DFT results

W3MnSi8 (P4/mmm) by r²SCAN (remark: the magnetic order is undecided) -> largest site-resolved magnetic moment 1.25 μB, saturation magnetisation μ_0M_s 0.07 T, Fermi-level spin polarization magnitude 10 %, energetic preference for ferromagnetism over the lowest-lying alternative ordering 4 meV per magnetic atom
TlTiTe2 (P-3m1) by r²SCAN (remark: the magnetic order is undecided) -> largest site-resolved magnetic moment 0.79 μB, saturation magnetisation μ_0M_s 0.08 T, Fermi-level spin polarization magnitude 49 %, energetic preference for ferromagnetism over the lowest-lying alternative ordering 0.0 meV per magnetic atom
LiCoBr2F (C2/m) by r2SCAN+U (remark: the magnetic order is undecided) -> largest site-resolved magnetic moment 2.67 μB, saturation magnetisation μ_0M_s 0.07 T, energetic preference for ferromagnetism over the lowest-lying alternative ordering -1 meV per magnetic atom
Fe4Si5O5(PO4)(P2O7)5 (P1) by r2SCAN+U (remark: the magnetic order is undecided) -> largest site-resolved magnetic moment 4.11 μB, saturation magnetisation μ_0M_s 0.01 T, energetic preference for ferromagnetism over the lowest-lying alternative ordering -6 meV per magnetic atom
BaCoO2 (C2) by r²SCAN -> largest site-resolved magnetic moment 2.30 μB, saturation magnetisation μ_0M_s 0.00 T, energetic preference for ferromagnetism over the lowest-lying alternative ordering -79 meV per magnetic atom
LaMnHfO5 (P31m) by r2SCAN+U -> largest site-resolved magnetic moment 3.34 μB, saturation magnetisation μ_0M_s 0.00 T, energetic preference for ferromagnetism over the lowest-lying alternative ordering -4 meV per magnetic atom
Sc3TiMnP5 (R-3m) by r2SCAN+rVV10 (remark: the magnetic order is undecided) -> largest site-resolved magnetic moment 3.32 μB, saturation magnetisation μ_0M_s 0.23 T, Fermi-level spin polarization magnitude 7 %, energetic preference for ferromagnetism over the lowest-lying alternative ordering 0.0 meV per magnetic atom
CoMnFeCrN4 (Pc) by r²SCAN -> largest site-resolved magnetic moment 3.29 μB, saturation magnetisation μ_0M_s 0.27 T, Fermi-level spin polarization magnitude 100 %
NiPd6In (Fm-3m) by r²SCAN -> largest site-resolved magnetic moment 1.24 μB, saturation magnetisation μ_0M_s 0.00 T, Fermi-level spin polarization magnitude 0.00 %, energetic preference for ferromagnetism over the lowest-lying alternative ordering -20 meV per magnetic atom
Mn2VS3 (Cmcm) by r2SCAN+rVV10 -> largest site-resolved magnetic moment 4.20 μB, saturation magnetisation μ_0M_s 0.00 T, energetic preference for ferromagnetism over the lowest-lying alternative ordering -229 meV per magnetic atom
α-nickel(II) sulfide (P63/mmc) by r2SCAN+rVV10 -> largest site-resolved magnetic moment 1.19 μB, saturation magnetisation μ_0M_s 0.00 T, energetic preference for ferromagnetism over the lowest-lying alternative ordering -255.2 meV per magnetic atom; vs measured: ordered moment 1.45 μB (powder, for Ni, 4.2 K, neutron diffraction)
Ca6HgO8 (Fm-3m) by r²SCAN -> largest site-resolved magnetic moment 0.35 μB, saturation magnetisation μ_0M_s 0.00 T, energetic preference for ferromagnetism over the lowest-lying alternative ordering -21 meV per magnetic atom
AgInO(AsO4) (Pnma) by r2SCAN+rVV10 -> largest site-resolved magnetic moment 0.44 μB, saturation magnetisation μ_0M_s 0.00 T, energetic preference for ferromagnetism over the lowest-lying alternative ordering -6 meV per magnetic atom
Y2Sc3Ni3 (P21/c) by r²SCAN (remark: the magnetic order is undecided) -> largest site-resolved magnetic moment 0.10 μB, saturation magnetisation μ_0M_s 0.04 T, Fermi-level spin polarization magnitude 10 %, energetic preference for ferromagnetism over the lowest-lying alternative ordering 3 meV per magnetic atom
AlCr2Te4 (P-3m1) by r²SCAN -> largest site-resolved magnetic moment 3.93 μB, saturation magnetisation μ_0M_s 0.42 T, Fermi-level spin polarization magnitude 100 %, energetic preference for ferromagnetism over the lowest-lying alternative ordering 55 meV per magnetic atom
FePt2 (I4/mmm) by r²SCAN -> largest site-resolved magnetic moment 3.34 μB, saturation magnetisation μ_0M_s 1.05 T, Fermi-level spin polarization magnitude 41 %, energetic preference for ferromagnetism over the lowest-lying alternative ordering 14 meV per magnetic atom
Ni2TiS4 (C2/m) by r²SCAN -> largest site-resolved magnetic moment 1.19 μB, saturation magnetisation μ_0M_s 0.00 T, Fermi-level spin polarization magnitude 0.00 %, energetic preference for ferromagnetism over the lowest-lying alternative ordering -91 meV per magnetic atom
Li2AgSiO4 (I-42m) by r²SCAN -> largest site-resolved magnetic moment 0.35 μB, saturation magnetisation μ_0M_s 0.00 T, energetic preference for ferromagnetism over the lowest-lying alternative ordering -24 meV per magnetic atom
K3Ti4(CN2)8 (P-3m1) by r²SCAN (remark: the magnetic order is undecided) -> largest site-resolved magnetic moment 0.62 μB, saturation magnetisation μ_0M_s 0.09 T, Fermi-level spin polarization magnitude 100 %, energetic preference for ferromagnetism over the lowest-lying alternative ordering 0.0 meV per magnetic atom
FeAlSi (P4/nmm) by r²SCAN (remark: the magnetic order is undecided) -> largest site-resolved magnetic moment 0.64 μB, saturation magnetisation μ_0M_s 0.00 T, Fermi-level spin polarization magnitude 0.00 %, energetic preference for ferromagnetism over the lowest-lying alternative ordering -4 meV per magnetic atom
Gd2Ni2O5 (P21/m) by r²SCAN -> largest site-resolved magnetic moment 6.86 μB, saturation magnetisation μ_0M_s 0.00 T, energetic preference for ferromagnetism over the lowest-lying alternative ordering -12 meV per magnetic atom
Li8Mn3Sn4O15 (Cm) by r2SCAN+U -> largest site-resolved magnetic moment 3.91 μB, saturation magnetisation μ_0M_s 0.00 T, energetic preference for ferromagnetism over the lowest-lying alternative ordering -203 meV per magnetic atom
Cr6WO12 (R-3) by r²SCAN -> largest site-resolved magnetic moment 2.20 μB, saturation magnetisation μ_0M_s 0.00 T, energetic preference for ferromagnetism over the lowest-lying alternative ordering -18.9 meV per magnetic atom
FeRh2Al3 (P-3m1) by r²SCAN -> largest site-resolved magnetic moment 0.88 μB, saturation magnetisation μ_0M_s 0.00 T, Fermi-level spin polarization magnitude 0.00 %, energetic preference for ferromagnetism over the lowest-lying alternative ordering -33 meV per magnetic atom
Co2HfAl (Fm-3m) by r²SCAN -> largest site-resolved magnetic moment 1.17 μB, saturation magnetisation μ_0M_s 0.00 T, Fermi-level spin polarization magnitude 0.00 %, energetic preference for ferromagnetism over the lowest-lying alternative ordering -37 meV per magnetic atom; vs measured: saturation moment per atom 0.205 μB
HfV2O5 (P21/c) by r2SCAN+U+rVV10 -> largest site-resolved magnetic moment 1.48 μB, saturation magnetisation μ_0M_s 0.00 T, energetic preference for ferromagnetism over the lowest-lying alternative ordering -10 meV per magnetic atom
Y2ScFe6Os3B6 (R-3m) by r²SCAN -> largest site-resolved magnetic moment 2.09 μB, saturation magnetisation μ_0M_s 0.64 T, Fermi-level spin polarization magnitude 54 %, energetic preference for ferromagnetism over the lowest-lying alternative ordering 16 meV per magnetic atom
DyCrGeO5 (Pbam) by r2SCAN+U (remark: 4f moments left out) -> largest site-resolved magnetic moment 2.37 μB, saturation magnetisation μ_0M_s 0.00 T, energetic preference for ferromagnetism over the lowest-lying alternative ordering -38 meV per magnetic atom
Pt2IrO6 (P21/c) by r²SCAN -> largest site-resolved magnetic moment 0.25 μB, saturation magnetisation μ_0M_s 0.00 T, Fermi-level spin polarization magnitude 0.00 %, energetic preference for ferromagnetism over the lowest-lying alternative ordering -12 meV per magnetic atom
HfMnAs (Pnma) by r²SCAN -> largest site-resolved magnetic moment 2.92 μB, saturation magnetisation μ_0M_s 0.00 T, Fermi-level spin polarization magnitude 0.00 %, energetic preference for ferromagnetism over the lowest-lying alternative ordering -15 meV per magnetic atom
GdBeC2 (P42/mbc) by r²SCAN (remark: the magnetic order is undecided) -> largest site-resolved magnetic moment 6.97 μB, saturation magnetisation μ_0M_s 0.00 T, Fermi-level spin polarization magnitude 0.00 %, energetic preference for ferromagnetism over the lowest-lying alternative ordering 0.0 meV per magnetic atom
FeHfZrS5 (C2/m) by HSE06+D3 -> largest site-resolved magnetic moment 3.55 μB, saturation magnetisation μ_0M_s 0.00 T